{"compound": "Y2FeCoGe4", "space_group": "C2", "system": "+1.5% (001) biaxial strain", "method": "hybrid DFT (HSE06)", "computed energy gap [eV]": 0.00}
{"compound": "SrMgBi4O8", "space_group": "Cm", "method": "RS-DDH", "computed energy gap [eV]": 3.46}
{"compound": "MgCd2Zn2O5", "space_group": "C2", "method": "DFT (PBEsol)", "computed energy gap [eV]": 0.32}
{"compound": "MgScS2", "space_group": "R-3m", "method": "HSE12s", "computed energy gap [eV]": 0.00}
{"compound": "ScCa2TaO6", "space_group": "Fm-3m", "method": "hybrid DFT (HSE06)", "computed energy gap [eV]": 4.76}
{"compound": "TiAl3-type Pd3In", "space_group": "I4/mmm", "method": "HSE12s", "computed energy gap [eV]": 0.00}
{"compound": "C4H8N3O4As", "space_group": "P1", "method": "B3PW91", "computed energy gap [eV]": 5.01}
{"compound": "BiGe6As", "space_group": "R3m", "method": "DFT (PBEsol)", "computed energy gap [eV]": 0.00}
{"compound": "Ge2Si3", "space_group": "Imma", "system": "-1% biaxial strain in the (010) plane", "method": "hybrid DFT (HSE06)", "computed energy gap [eV]": 0.85}
{"compound": "CoPtNi2Ag4", "space_group": "I4mm", "method": "optB88-vdW", "computed energy gap [eV]": 0.00}
{"compound": "Na4KI5", "space_group": "R-3m", "method": "GW (G0W0 from r2SCAN)", "computed energy gap [eV]": 5.92}
{"compound": "La3YAu4Si4", "space_group": "C2/m", "method": "BEEF-vdW", "computed energy gap [eV]": 0.00}
{"compound": "Fe4Co2SiGe", "space_group": "P-4m2", "method": "optPBE-vdW", "computed energy gap [eV]": 0.00}
{"compound": "Fe2CoNi3", "space_group": "P2/m", "method": "PBEsol+DMFT", "computed energy gap [eV]": 0.00}
{"compound": "Sn3Si3C4Ge2", "space_group": "Pmm2", "method": "DFT (LDA)", "computed energy gap [eV]": 0.00}
{"compound": "Ni2CoAl5", "space_group": "Imm2", "method": "hybrid DFT (HSE06)", "computed energy gap [eV]": 0.00}
{"compound": "ScCoTiSi2", "space_group": "C2/m", "system": "+2% biaxial strain in the (100) plane", "method": "SCAN+rVV10", "computed energy gap [eV]": 0.00}
{"compound": "Sn2PtTe6", "space_group": "P-3m1", "system": "-3.6% (10-10) biaxial strain", "method": "DFT (LDA)", "computed energy gap [eV]": 0.00}
{"compound": "Ga2Sb4N3P3", "space_group": "P3m1", "method": "DFT (r2SCAN)", "computed energy gap [eV]": 0.00}
{"compound": "KU2Se6", "space_group": "Immm", "method": "DFT (r2SCAN)", "computed energy gap [eV]": 0.00}
{"compound": "Mg4BC", "space_group": "P-3m1", "system": "P-3m1-ordered, unlike-pair fraction 0%", "method": "HSE12s", "computed energy gap [eV]": 0.00}
{"compound": "Zr3PtS6Se2", "space_group": "P3m1", "system": "-3% biaxial strain in the (0001) plane", "method": "HSE06+D3", "computed energy gap [eV]": 0.73}
{"compound": "scheelite-type LuVO4", "space_group": "I41/a", "system": "+3% uniaxial strain along [110]", "method": "hybrid DFT (HSE06)", "computed energy gap [eV]": 4.00, "experiment": "unstrained LuVO4 (I41/amd): band gap 3.8 eV (single crystal)"}
{"compound": "CuNbO3", "space_group": "C2/m", "system": "uniaxial strain ε = +0.5% along [001]", "method": "DFT (r2SCAN)", "computed energy gap [eV]": 1.27, "experiment": "unstrained CuNbO3 (C2/m): band gap 2.0 eV"}
{"compound": "AgCuSnTe3", "space_group": "P2_1/m", "system": "uniaxial [100] strain of +1.6%, laterally clamped", "method": "DFT (r2SCAN)", "computed energy gap [eV]": 0.00}
{"compound": "MnGa2Al6", "space_group": "P-62m", "system": "P-62m-ordered, unlike-pair fraction 67%", "method": "hybrid DFT (HSE06)", "remark": "not the ground state; doubtful", "computed energy gap [eV]": 0.00}
{"compound": "V2Pt3S4Se6", "space_group": "P3m1", "system": "+0.75% (0001) biaxial strain", "method": "PBEsol+DMFT", "computed energy gap [eV]": 0.00}
{"compound": "CsNaOsO4", "space_group": "I-4", "system": "+2% uniaxial strain along [001]", "method": "hybrid DFT (HSE06)", "computed energy gap [eV]": 2.39}
{"compound": "BaGa2GeO6", "space_group": "R-3", "system": "R-3-ordered, unlike-pair fraction 67%", "method": "RS-DDH", "computed energy gap [eV]": 6.30}
{"compound": "VCu8", "space_group": "I4/mmm", "system": "keeping the VRh8 lattice", "method": "hybrid DFT (HSE06)", "computed energy gap [eV]": 0.00}
{"compound": "RhMn3Ag2", "space_group": "Amm2", "method": "hybrid DFT (HSE06)", "remark": "not the ground state", "computed energy gap [eV]": 0.00}
{"compound": "Co2Pd7", "space_group": "P-31m", "method": "DFT (LDA)", "computed energy gap [eV]": 0.00}